Pd2CeGe2 in I4/mmm, tetragonal by DFT-r2SCAN → density of states within about 0.4 eV of the Fermi energy 1.108 states/eV per atom, spin polarization around the Fermi energy 47.95 %, maximum local spin moment 0.885 Bohr magnetons; vs measured: ordered moment = 0.85 μB (ThCr2Si2-type tetragonal, powder, for Ce, 1.8 K, neutron diffraction)
V2Mo2S3Te5 in P3m1, trigonal, neutral Vac(Mo) center (site 1 of 2), 36-atom supercell, referenced to the pure elements by r²SCAN+rVV10 (remark: doubtful: it includes the strain energy of another functional's geometry) → formation energy E_f 3.7 eV
La2ZnIn in P4/mmm, neutral In vacancy, 32-atom cell by DFT-r2SCAN (remark: doubtful: the result may have an error that comes from the set-up or the analysis) → average outward breathing displacement of the defect's nearest neighbours -0.013 Å
Pd2ZrSr in P4/mmm, tetragonal by DFT-r2SCAN → density of states within about 0.2 eV of the Fermi energy 0.591 states/eV per atom, Fermi-surface average of vF 4.277 10⁵ m/s
HfZrTiS6, sheet by LDA+SOC → electron affinity (EA) 5.8 eV
AlYC (110) in Cmcm, orthorhombic, 13.0 Å thick by DFT-HSE06 → WF 3.2 eV
Mg4PtSi2 in R-3m, (11-20) surface, 4.4 Å film by optB88-vdW → density of states within about 0.2 eV of the Fermi energy 0.411 states/eV per atom
Mn2IrSi in F-43m, (110) surface, 4.1 Å film by HISS → net magnetic moment μ 2.3 μ_B/atom
ScTi2Ga4 in I4/mmm by HISS → calculated bandgap 0.0 eV
BiSbSTe2 in Cm, monoclinic by PET-OMat-S+D3(BJ) (machine-learned potential) → formation energy from the elements -0.2 eV atom⁻¹
VCsSSe2 (010) in P-1, triclinic, 6.6 Å thick by DFT-r2SCAN → surface energy γ 0.2 J/m^2
Al4NiLa2Ge2 (101) in I4/mmm, tetragonal, 16.6 Å thick by PET-OMat-S (machine-learned potential) → surface energy γ 1.0 J/m^2
TiSi2C3 in Cm, monoclinic, Al(Si) center (site 1 of 4), sublattice concentration 1/16 by HSEsol (remark: doubtful: the cell isn't fully relaxed) → calculated largest energy gap near the Fermi level 1.302 eV, calculated electronic gap between occupied and empty levels 0.798 eV, cell spin magnetic moment 1 Bohr magnetons, maximum local spin moment 0.372 Bohr magnetons
Ti2Pd3In in P-3m1 by BEEF-vdW → density of states within about 0.4 eV of the Fermi energy 1.046 states/eV per atom
Sn2Pd6Si, (10-10) slab, film thickness ~12 Å, plane indexed on the ordered lattice, Pt replacing the outermost Pd atoms by DFT-PBEsol → mean nearest-neighbor separation 2.520 Å, thickness d from the bottommost to the topmost atom 10.22 Å, shortest interatomic distance between a substituted site and the remainder of the film 2.446 Å
Bi2AgLiSe4 in P2/m, monoclinic, neutral Ag(Li) center, 32-atom supercell by DFT-r2SCAN → average outward breathing displacement of the defect's nearest neighbours 0.013 Å, largest host-atom relaxation distance 0.034 Å
double perovskite RuGdSr2O6 by SCAN+rVV10 (remark: not the ground state) → maximum local spin moment 6.842 Bohr magnetons
AlPd3Pt4 in C2/m, monoclinic, In(Al) center, sublattice concentration 1/4 by DFT-r2SCAN → substitution energy 1.3 eV
In5Se (010) in Cm, monoclinic, 5.8 Å thick by DFT-PBEsol → WF 4.0 eV
Y4In2O in I4/mmm, neutral Y-on-In antisite, 35-atom cell by DFT-r2SCAN → average outward breathing displacement of the defect's nearest neighbours 0.104 Å, largest host-atom relaxation distance 0.397 Å
Al5P2As3 in C2, monoclinic by DFT-HSE06 → average volume per atom 22 Å³/atom
CuNiScMg in F-43m, cubic, neutral Mg(Cu) center, 32-atom supercell by DFT-r2SCAN → density of states within about 0.4 eV of the Fermi energy 0.630 states/eV per atom
Al2GaSc3N6 in P-3m1, trigonal, neutral V(Sc) center (site 2 of 2), 48-atom supercell by HLE17 (remark: doubtful: the moment doesn't fit the electron count, so bands are partly filled on this k-mesh) → cell spin magnetic moment 2.845 Bohr magnetons, maximum local spin moment 0.287 Bohr magnetons
Tl3TaS4 in I-43m, Ti substituting for Ta, 1 in 4 by BEEF-vdW → substitution energy 1.0 eV